Calculated properties

We ran PBEsol on MnP-type PtGe (Pnma) (-2.4% biaxial strain in the (001) plane) and found that its atomic volume is 15.8 Å³/atom. In the lab, unstrained PtGe (Pnma) shows a volume of 16.08 Å³/atom (diffraction).
We ran r2SCAN on TiFeNaO4 (No. 62) and found that its magnetic moment per atom is 0.00 Bohr magnetons per atom.
We ran PBEsol on Cu2AgPt (No. 25) and found that its heat of formation is 0.02 eV atom⁻¹.
We ran LDA on Cu2Au (No. 164) (-2% strain applied along the [0001] axis) and found that its lattice parameter a is 2.738 Å, its unit-cell edge length c is 6.079 Å, its density is 13.64 g/cm³, its average nearest-neighbor distance is 2.496 Å, its minimum first-shell distance around Cu is 2.420 Å and its longest Cu bond length in the first coordination shell is 2.738 Å.
When GaYO3 (No. 167) is calculated with PBE, the density is 6.038 g/cm³, the average nearest-neighbor distance is 2.039 Å, the lattice parameter a is 5.492 Å, the unit-cell edge length c is 13.05 Å and the mean distance d_avg of the 3 nearest atoms from the Y site is 2.217 Å.
We ran WC on CoFeSi4 (No. 74) and found that its density of states within about 0.4 eV of the Fermi energy is 0.587 states/eV per atom.
We ran PBE on Na3SbO3 (No. 217) (at 3 GPa) and found that its atomic volume is 14.9 Å³/atom.
When GaInNAs (No. 25) is calculated with PBE+D3(BJ), the heat of formation is -0.01 eV atom⁻¹.
When Ni2CoFe3 (No. 12) ((001) biaxial strain, ε = +3%) is calculated with PBE, the magnetic moment per atom is 1.77 Bohr magnetons per atom.
When Mg2AsI (No. 160) (-3% strain applied along the [11-20] axis) is calculated with HSE06@PBE, the calculated band gap is 1.37 eV.
We ran PBEsol on PdK2C2 (No. 164) and found that its bulk modulus K is 38 GPa.
When CuC5N3H4S (P21) (+1% biaxial strain in the (001) plane) is calculated with optB88-vdW, the calculated minimum direct band gap is 1.307 eV.